{"formula": "Ga₂CuV", "sg": "P4/mmm, tetragonal", "case": "Ag_Cu, 1 in 8", "xc": "optB86b-vdW", "electronic density of states near the Fermi level (within about 0.4 eV) [states/eV per atom]": 0.449}
{"formula": "Al₂GaB₂As₅", "sg": "R3m, rhombohedral", "xc": "PBEsol", "isotropic shear modulus μ (Hill approximation) [GPa]": 52.15, "E_VRH [GPa]": 130.2, "c11 [GPa]": 155.3, "c12 [GPa]": 45.31, "c13 [GPa]": 43.61}
{"formula": "In₂Ir₃V", "sg": "P4/mmm, tetragonal", "case": "(101) facet, 8.4 Å film", "xc": "PBEsol", "electronic density of states near the Fermi level (within about 0.2 eV) [states/eV per atom]": 0.800}
{"formula": "rhombohedral Bi", "sg": "R-3m", "xc": "HSE06", "remark": "doubtful", "electronic density of states near the Fermi level (within about 0.4 eV) [states/eV per atom]": 0.110}
{"formula": "iron distannide (FeSn₂)", "sg": "I4/mcm, tetragonal", "xc": "PBEsol+DMFT", "remark": "not the ground state", "largest local d moment surviving at long times in the paramagnet [μ_B]": 1.186, "largest instantaneous d-electron local moment [μ_B]": 2.009}
{"formula": "MgHfNiZn", "sg": "F-43m", "case": "(110) surface, 8.9 Å film", "xc": "r²SCAN+rVV10", "surface energy [J/m²]": 1.8}
{"formula": "Si₆CGe₅", "sg": "C222, orthorhombic", "case": "neutral V_Si (next to 4 Ge), 24-atom cell, from the pure elements", "xc": "PBEsol", "remark": "doubtful", "formation energy [eV]": 2.0}
{"formula": "Ir2O2F3", "sg": "C2/c", "case": "(001) surface, 5.4 Å film", "xc": "PBEsol", "surface energy [J/m²]": 1.3}
{"formula": "In₇Mg", "sg": "Fm3̄m, cubic", "case": "Ca_Mg, 1 in 4", "xc": "r²SCAN", "substitutional energy [eV]": -1.3}
{"formula": "In₂Sb₂Ga₂Te₉", "sg": "C2/m, monoclinic", "xc": "rev-vdW-DF2", "volume [A^3/atom]": 32}
{"formula": "Ba2N", "sg": "R-3m", "case": "(10-11) surface, 10.1 Å film", "observed": "bulk Ba2N (R-3m): band gap 0 eV (metallic, no gap)", "xc": "PBEsol", "theoretical energy gap [eV]": 0.0}
{"formula": "Y₂TeS", "sg": "P6₃/mmc, hexagonal", "case": "(112̄0) facet, 4.0 Å film", "xc": "HSE06", "electronic density of states near the Fermi level (within about 0.2 eV) [states/eV per atom]": 0.635}
{"formula": "Ga₂SiO₅", "sg": "Cmcm, orthorhombic", "xc": "PBEsol", "mean high-frequency relative permittivity": 3.744, "isotropically averaged refractive index n(λ → ∞)": 1.935}
{"formula": "Li2O", "sg": "Fm-3m", "case": "Sc substituting for Li, 1 in 32", "xc": "PBEsol", "substitutional energy [eV]": 3.9}
{"formula": "Zr₃SSe₅", "sg": "P3m1, trigonal", "case": "Sn_Zr (site 1 of 3), 1 in 12", "xc": "rVV10", "substitutional energy [eV]": 3.7}
{"formula": "Cd₂Mg₂SeTe₃", "sg": "Pm, monoclinic", "xc": "HSE06", "heat of formation [eV per atom]": -0.9}
{"formula": "monoclinic double perovskite NbInSr₂O₆", "case": "(010) facet, 11.5 Å film", "xc": "r²SCAN+D3(BJ)-ATM", "remark": "doubtful: it includes the strain energy of another functional's geometry", "surface energy [J/m²]": 1.4}
{"formula": "SnAlO₃", "sg": "P3̄1m, trigonal", "case": "(101̄1) facet, 10.8 Å film", "xc": "mBEEF", "theoretical direct band gap [eV]": 1.620}
{"formula": "Ir₂Si", "sg": "Fm3̄m, cubic", "case": "Pb_Si, 1 in 8", "xc": "SG4", "electronic density of states near the Fermi level (within about 0.4 eV) [states/eV per atom]": 0.852}
{"formula": "barium zincate (BaZnO₂)", "sg": "P3₁21, trigonal", "xc": "HISS", "c44 [GPa]": 46.08, "Poisson's ratio (Hill)": 0.321, "longitudinal acoustic velocity (polycrystalline average) [km/s]": 5.091, "shear sound speed (polycrystalline) [km/s]": 2.615, "Debye temperature from elastic wave velocities [K]": 341.7}
{"formula": "Cu₂BaSe₂", "sg": "P3̄m1, trigonal", "case": "(112̄0) facet, 8.3 Å film", "xc": "HSE06", "surface energy [J/m²]": 0.3}
{"formula": "cubic Laves phase LaAl2", "sg": "Fd-3m", "case": "Cd substituting for Al, 1 in 32", "xc": "PBEsol", "substitutional energy [eV]": 0.3}
{"formula": "AlHf₅", "sg": "P6̄2m, hexagonal", "xc": "rMS-RPBEl", "heat of formation [eV per atom]": -0.1}
{"formula": "chalcopyrite magnesium silicon arsenide", "case": "Ag_Si, 1 in 16", "xc": "PBEsol", "remark": "doubtful", "substitutional energy [eV]": 2.7}
{"formula": "Ga4NP2Sb", "sg": "P3m1", "xc": "BLYP", "electronic density of states near the Fermi level (within about 0.2 eV) [states/eV per atom]": 0.115}
{"formula": "AlCo₂FeC", "sg": "P2/m, monoclinic", "case": "Ni_Fe, 1 in 6", "xc": "r²SCAN", "substitutional energy [eV]": -0.5}
{"formula": "NiLaSiN", "sg": "P4/nmm, tetragonal", "case": "(100) facet, 7.6 Å film", "xc": "PBEsol", "surface energy [J/m²]": 1.7}
{"formula": "yttrium niobate (YNbO₄)", "sg": "P2/c, monoclinic", "case": "(010) facet, 10.8 Å film", "xc": "LDA", "EA [eV]": 4.0}
{"formula": "Nb₃S₄", "sg": "P6₃/m, hexagonal", "case": "Mo_Nb, 1 in 12", "xc": "PBEsol", "electronic density of states near the Fermi level (within about 0.4 eV) [states/eV per atom]": 0.363}
{"formula": "AuBaGe", "sg": "P2₁3, cubic", "case": "As_Ge, 1 in 8", "xc": "SevenNet-l3i5 (machine-learned potential)", "substitutional energy [eV]": -0.6}
{"formula": "cinnabar-type cadmium telluride", "sg": "P3₁21, trigonal", "case": "Ca_Cd, 8.33% Ca", "xc": "r²SCAN", "length of lattice vector a [Å]": 4.537, "c-axis length [Å]": 10.59, "average distance from the dopant site to its 4 nearest neighbors [Å]": 3.130, "relative change in volume per atom [%]": 0.350}
{"formula": "Pd₃Sb₂", "sg": "Ibam, orthorhombic", "case": "(010) facet, 5.4 Å film", "xc": "MACE-MPA-0 (machine-learned potential)", "surface energy [J/m²]": 0.4}